Cs2Li3CrTe4 (space group Ibam) by DFT-r2SCAN -> average volume per atom 33.1 Å³ per atom
double perovskite barium iron molybdate by DFT-r2SCAN -> average volume per atom 13.1 Å³ per atom [measured: volume 13.13 Å³/atom (diffraction)]
trigonal InHfB (space group P-3m1, #164), ISPIN = 1 by DFT-r2SCAN -> average volume per atom 16.3 Å³ per atom
tetragonal CrNaRb2F5 (space group P4/mmm, #123) by DFT-r2SCAN -> average volume per atom 17.1 Å³ per atom
chalcopyrite lithium gallium selenide by DFT-PBE -> average volume per atom 24.0 Å³ per atom [measured: LiGaSe2 (Pna21): volume 22.98 Å³/atom (diffraction)]
hexagonal TaCsTe3 (space group P63/mmc, #194) by HSEsol -> average volume per atom 36.1 Å³ per atom
GdH2Cl (space group R-3m) by r2SCAN+rVV10 -> average volume per atom 14.8 Å³ per atom
orthorhombic ammonia borane by r2SCAN+rVV10 -> average volume per atom 7.6 Å³ per atom [measured: volume 8.22 Å³/atom (200 K, diffraction)]
triclinic CrMn3O8 (space group P1, #1) by r2SCAN+U -> average volume per atom 10.1 Å³ per atom
orthorhombic Mo2Ta2Sr2O13 (space group Fmm2, #42) by DFT-r2SCAN -> average volume per atom 13.2 Å³ per atom
hexagonal AgAc3GeS7 (space group P63, #173) by DFT-HSE06 -> average volume per atom 25.1 Å³ per atom
monoclinic FeSeS (space group P21/c, #14), ISPIN = 1 by DFT-r2SCAN -> average volume per atom 14.7 Å³ per atom